We ran LDA on Mo4SSe7 in P3m1 (+1% biaxial strain in the (0001) plane, other dimensions held) and found that its theoretical minimum direct energy gap is 0.991 eV.
We ran LDA (VWN) on indium(II) telluride (InTe) in P6_3/mmc, #194 (remark: doubtful: the gap is so narrow that the bands may be crossed or inverted) and found that its theoretical minimum direct energy gap is 0.162 eV. As measured, InTe (P63/mmc) has a band gap of 2.1 eV (film, 1 layer, scanning tunnelling spectroscopy).
When In6N8SnZn in P3m1, #156 (lattice fixed to that of ZnIn6GeN8) is calculated with HSEsol, the theoretical minimum direct energy gap is 0.531 eV.
When Sn3GeO8 in R-3 is calculated with HSE06@PBE, the theoretical minimum direct energy gap is 1.966 eV.